Computed values

compound; symmetry; functional; result; experiment
diopside (CaMgSi2O6); -; r2SCAN+D4; "isotropic shear modulus 75.6 GPa; isotropic Young's modulus 187 GPa; isotropic Poisson's ratio 0.238; elastic constant C11 221 GPa; elastic constant C12 77.9 GPa; elastic constant C13 61.5 GPa"; shear modulus 64.9 GPa (diopside, single crystal, 298 K, isotropic aggregate value), Young's modulus 170 GPa (diopside, sintered bioceramic), Poisson's ratio 0.26 (diopside)
Ta4AlC3; P63/mmc; revPBE; "isotropic shear modulus 148 GPa; isotropic Young's modulus 365 GPa; isotropic Poisson's ratio 0.234; elastic constant C11 430 GPa; elastic constant C12 146 GPa; elastic constant C13 138 GPa"; shear modulus 132 GPa, Young's modulus 324 GPa, Poisson's ratio 0.23 (β)
W5B21; P63/m; RPBE; "isotropic shear modulus 236 GPa; isotropic Young's modulus 550 GPa; isotropic Poisson's ratio 0.165"; -
BaTiSi3O9; P-6c2; BLYP; "isotropic shear modulus 55.9 GPa; isotropic Young's modulus 142 GPa; isotropic Poisson's ratio 0.271; elastic constant C11 172 GPa; elastic constant C12 57.8 GPa; elastic constant C13 69.3 GPa"; -